DFT results

Formula  Symmetry  System  Functional  Remark  Result  expt.
L12 TiPd3  -  -  HSE06  -  V/N 14.7 Å³ per atom  volume 13.94 Å³/atom (diffraction)
Pb2Sn2SSe3  Pmm2, #25  +0.75% uniaxial strain along [010]  WC  -  strain energy per atom 0.711 meV/atom; axial stress under uniaxial loading (tensile positive) 1.030 GPa  -
CsBaCl3  P4/mbm, #127  -  r²SCAN  doubtful  reciprocal of the direction-averaged inverse hole effective mass 2.442 m_e  -
LiLa2RuO6  P21/c  -  SOGGA  not the ground state  total magnetic moment per atom 0.30 μB per atom  -